1. Mn5Pt (P-62m): DFT (r2SCAN) bulk modulus 308 GPa
2. Mo6Ni7 (R-3m, no. 166), +2% axial strain in the [1-100] direction: DFT (r2SCAN) near-Fermi-level density of states (DOS, window half-width ≈ 0.4 eV) 1.142 states/eV per atom, strain energy 3.320 meV atom⁻¹, applied uniaxial stress (σ > 0 for tension) 4.592 GPa
3. MnCo4Al2Cd (Pmmm): r2SCAN+rVV10 (remark: doubtful: it includes the strain energy of another functional's geometry) ΔH_f -0.14 eV atom⁻¹
4. SrCaPd2Sn4Si2 (C2, no. 5): HSEsol cell volume per atom 22.7 Å3/atom
5. ZnGa2SnO6 (R3), +2% uniaxial strain along [11-20]: DFT-PBEsol electron effective mass m* 0.20 mₑ
6. C10H4Cl2N2S (P-1): B1WC calculated band gap 2.54 eV
7. VTi3Te8 (R-3m, no. 166): hybrid DFT (HSE06) total magnetic moment per atom 0.12 μ_B/atom
8. Bi2LaGaO6 (R3, no. 146): DFT-PBEsol harmonic average of the effective mass of holes over crystal directions 2.586 mₑ, optical transition energy (median) 5.813 eV
9. PbSnZn2Te4 (P3m1): hybrid DFT (HSE06) ΔH_f -0.36 eV atom⁻¹
10. WCo4Al5 (P4/mmm, no. 123): DFT (r2SCAN) ΔH_f -0.42 eV atom⁻¹
11. Sc2TaC2 (C2/c, no. 15): PET-MAD-S 1.6 (machine-learned potential) ΔH_f -0.76 eV atom⁻¹
12. Bi2TeO6 (Cmce, no. 64), under 6 GPa: DD-r2SCANH calculated band gap 3.37 eV
13. Pt2AgCu3Al2 (R3m, no. 160): EAM (force field) lowest q = 0 optical phonon frequency ν_opt (minus sign if imaginary) 43.75 cm^-1
14. Ca4TeSF4 (Cmmm, no. 65), +2.4% axial strain in the [010] direction: DFT-PBEsol cell volume per atom 18.0 Å3/atom
15. Pb5MgSe3Te3 (P3m1, no. 156), -4.5% equibiaxial strain in (11-20), other strain components zero: hybrid DFT (HSE06) (remark: doubtful: two programs disagree under PBEsol) strain energy 48.09 meV atom⁻¹
16. EuAg (Pnma, no. 62): PET-OMat-S (machine-learned potential) cell volume per atom 29.5 Å3/atom [experimental value: volume = 29.95 Å³/atom (diffraction)]